crystal, symmetry, case, functional, result, experiment
Sn3S2Se, P-3m1, +1% uniaxial strain along [11-20], PET-MAD-S 1.6 (machine-learned potential), average volume per atom 25.7 Å³/atom, -
CdMnZnS3, Imm2, -0.75% biaxial strain in the (001) plane, DFT-PBEsol, first-shell Zn bond distance (max.) 2.334 Å; lattice strain perpendicular to the (001) planes 0.991 %, -
Al6MoO12, R-3, +1.12% shear strain between [11-20] and [1-100], DFT-HSE06, calculated smallest direct gap 3.761 eV, -
Al2AsSb, P-4m2, on the lattice of Ga2AsSb, PBE+D3(BJ), calculated smallest direct gap 0.703 eV, -
Ba2CoCuO6, P-3m1, "-4.5% uniaxial strain along [0001], other dimensions held", CHGNet 0.3.0 (machine-learned potential), "strain-induced change in total energy 11.07 meV/atom; uniaxial stress (+ tensile, − compressive) -6.194 GPa", -
rock-salt NaBr, Fm-3m, at 3 GPa, DFT-r2SCAN, average volume per atom 23.5 Å³/atom, "NaBr (Fm-3m) at ambient pressure: volume = 26.65 Å³/atom (305 K, diffraction)"
W2Mo2S3Te5, Pm, +0.75% uniaxial strain along [100], DFT (LDA), calculated smallest direct gap 0.859 eV, -
Ca5As3H, P63/mcm, -, GLLB-SC, calculated smallest direct gap 1.488 eV, -